Compound, Space group, System, measured, Theory, Remark, Result
1T-HfSe2, P-3m1, -1.5% uniaxial strain along [11-20], -, r2SCAN+rVV10, -, strain energy per atom 2.254 meV atom⁻¹; tension-positive uniaxial stress -1.881 GPa
monoclinic AuCl4Tl, C2/m, -, -, rVV10, doubtful, average DOS within approximately ±0.2 eV of the Fermi level 0.248 states/eV per atom
rhombohedral As3BiMg6, R-3m, -0.75% biaxial strain in the (0001) plane, -, PET-OMat-S (machine-learned potential), -, strain energy per atom 0.528 meV atom⁻¹; ⟨σ∥⟩ (tension positive) -0.468 GPa
orthorhombic GaLuPb, Imma, -, -, DFT (PBE), -, calculated band-gap energy 0.00 eV
VTaO4, Cmmm, -, -, MACE-MPA-0 (machine-learned potential), -, volume 11.5 Å³ per atom
alpha-O2Te, -, -, -, DFT (PBEsol), doubtful, hole conductivity effective mass (directional harmonic mean) 1.835 m0
tetragonal AsLiO2, P4mm, -, -, rev-vdW-DF2, -, lowest zone-centre optic mode frequency (negative when imaginary) -131.2 cm⁻¹
cubic CuZn, Pm-3m, on the lattice of AuZn, "unstrained CuZn (phase not stated): bulk modulus = 116.2 GPa (293 K, cubic, from single-crystal elastic constants)", PET-OMAD-S (machine-learned potential), -, bulk elastic modulus 42 GPa
IPZr, -, 2D form, -, DFT (PBEsol), -, cell parameter a 3.839 Å; mean NN distance 2.687 Å; thickness between the outermost atoms 3.253 Å; d_min(P–first shell) 2.517 Å; longest P–X distance (X = first-shell neighbor) 2.517 Å
trigonal AuBiS2, P3m1, on the lattice of AuBiSe2, -, RPBE, -, average DOS within approximately ±0.2 eV of the Fermi level 0.250 states/eV per atom; avg. Fermi velocity vF 3.693 10⁵ m/s
cubic GdRu2, Fd-3m, "+2.4% biaxial strain in the (001) plane, other dimensions held", -, WC, -, average DOS within approximately ±0.2 eV of the Fermi level 1.117 states/eV per atom; spin polarization around the Fermi energy 20.80 %; maximum local spin moment 6.982 Bohr magnetons
Heusler AuCuZn2, Fm-3m, -, volume = 14.38 Å³/atom (diffraction), DFT (PBE), -, volume 14.6 Å³ per atom